DFT results

We ran DFT (PBEsol) on KYS2 (#166) (remark: without LO-TO splitting) and found that its top zone-centre optical mode is 269 cm-1.
We ran PW91+SOC on ordered Sc0.5Ga0.5N (#156) and found that its harmonic mean of the directional hole effective masses is 2.348 m_e.
We ran DFT (r2SCAN) on β-brass (CuZn) (#221) and found that its ΔEf is -0.1 eV atom⁻¹. As measured, it has a formation enthalpy of -23.45 kJ/mol (β′, 298 K).
When Al2S3 (#9) is calculated with DFT (PBEsol), the ΘD (elastic) is 379.5 K.
When hexagonal GaN is calculated with GW (G0W0 from PBE), the theoretical bandgap is 3.1 eV. Experiment gives GaN (P63mc) a band gap of 3.42 eV (direct).
When hR3-CaSi2 is calculated with DFT (PBEsol), the basal-plane resistivity due to electron-phonon scattering at 300 K is 40.09 μΩ·cm, the 300 K lattice-scattering resistivity along c is 27.68 μΩ·cm, the e-ph coupling constant is 0.166 and the conduction-electron mean free path at 300 K is 13.28 nm. When it is measured, the resistivity is 33.2 μΩ cm (3-layer polytype, polycrystal, 273 K).
When hcp Sc (#194) is calculated with DFT (PBEsol), the B0 is 58 GPa. Experiment gives Sc (P63/mmc) a bulk modulus of 54.6 GPa (298 K).
When YScAl2N4 (P4mm) is calculated with PET-OMat-S+D3(BJ) (machine-learned potential), the minimum optical phonon frequency ω_min at the Γ point (imaginary modes negative) is -220.3 cm-1.
When 2H-SiC is calculated with DFT (PBE), the volume is 11 Å^3/atom. In the lab, it shows a volume of 10.34 Å³/atom (diffraction).
We ran PET-OMat-S (machine-learned potential) on RhAl3 (#221) and found that its GH is 50.79 GPa, its VRH Young's modulus is 135.8 GPa, its elastic constant C11 is 208.2 GPa, its elastic constant C12 is 103.8 GPa, its elastic constant C44 is 49.86 GPa and its ν_VRH is 0.337.
When sinoite (Si2N2O) is calculated with DFT (PBEsol), the unit cell dimension a is 8.931 Å, the lattice parameter b is 5.521 Å, the length of lattice vector c is 4.868 Å, the calculated density is 2.773 g/cm³, the mean nearest-neighbor separation is 1.671 Å and the shortest O–neighbor distance in the first coordination shell is 1.633 Å. Experiment gives Si2N2O (Cmc21) a = 8.871, b = 5.491, c = 4.85 Å (diffraction, on the paper's own axes) and a density of 2.81 g/cm³ (orthorhombic, theoretical density).
When Al2SeS (R3m) is calculated with PET-OMAD-S+D3(BJ) (machine-learned potential), the elastic constant C44 is 14.49 GPa and the ν_VRH is 0.243.